LDA run on TiTaCo4Pt2 [Pmm2, no. 25] finished: magnetization M = 0.0 μB per atom
PET-MAD-S 1.6 (machine-learned potential) run on AlBP2 [R3m, no. 160], on the lattice of AlBAs2 finished: G_Hill = 62.61 GPa, Young's modulus E in the Hill approximation = 140.4 GPa, elastic stiffness constant C11 = 138.4 GPa, elastic stiffness constant C12 = 20.55 GPa, elastic stiffness constant C13 = 13.04 GPa, elastic stiffness constant C33 = 189.8 GPa
LDA run on CrF6 [R-3, no. 148] finished: calculated minimum direct energy gap = 1.829 eV
PBEsol+DMFT run on Cr2MoVN4 [P-6m2, no. 187], -1.5% biaxial strain in the (0001) plane finished: calculated band gap E_g = 0.0 eV
EAM (force field) run on Co2Pt4AuCu [P4mm], -3% biaxial strain in the (110) plane finished: V/N = 13 Å³ per atom
PET-OMat-S (machine-learned potential) run on V3Mo2 [R-3m, no. 166], +1.5% uniaxial strain along [11-20] finished: V/N = 14 Å³ per atom
HSE run on orthorhombic SrCuO2, +2% uniaxial strain along [010] (remark: doubtful) finished: calculated band gap E_g = 0.4 eV [experiment: SrCuO2 (Cmcm): optical gap = 1.42 eV (roughly, for light polarised along the Cu–O chains, at 300 K, by optical absorption and photoreflectance, on a single crystal)]
GGA-PBEsol run on BaZrPbO5 [C2/c, no. 15], -1% biaxial strain in the (100) plane finished: effective mass of electrons = 0.35 m₀
MACE-MPA-0 (machine-learned potential) run on orthorhombic CaZrO3 [Pnma, no. 62] finished: V/N = 13 Å³ per atom [experiment: volume = 12.87 Å³/atom (diffraction)]
HSE run on KLuO2 [P63/mmc, no. 194], at 10 GPa finished: length of lattice vector a = 3.305 angstrom, lattice parameter c = 11.96 angstrom, ρ_calc = 7.222 g/cc, average nearest-neighbour interatomic distance = 2.332 angstrom
CHGNet 0.3.0+D3(BJ) (machine-learned potential) run on thortveitite-type Sc2Ge2O7 [C2/m, no. 12], at 9 GPa finished: V/N = 12 Å³ per atom
MACE-MPA-0 (machine-learned potential) run on RuNi2Cu3 [Pm, no. 6], +1% biaxial strain in the (010) plane finished: V/N = 12 Å³ per atom
MACE-MPA-0 (machine-learned potential) run on HfSiO4 [F-43m], +2.4% uniaxial strain along [110] finished: energy relative to the unstrained structure = 2.622 meV/atom, uniaxial stress σ (positive in tension) = 1.539 GPa
PET-OMat-S+D3(BJ) (machine-learned potential) run on ordered In0.75Ga0.25Se [P3m1, no. 156], -0.8% uniaxial strain along [11-20] finished: energy relative to the unstrained structure = 0.326 meV/atom, uniaxial stress σ (positive in tension) = -0.479 GPa
r²SCAN run on Ir2Co5 [R-3m, no. 166], +1.5% biaxial strain in the (0001) plane finished: electronic DOS in a window of about ±0.2 eV centered on the Fermi energy = 0.958 states/eV per atom, spin polarization around the Fermi energy = -66.77 %, largest local magnetic moment (spin contribution) = 1.990 Bohr magnetons
GGA-PBEsol run on In3Bi3Te5Se [Cm, no. 8] finished: E_f = -0.2 eV/atom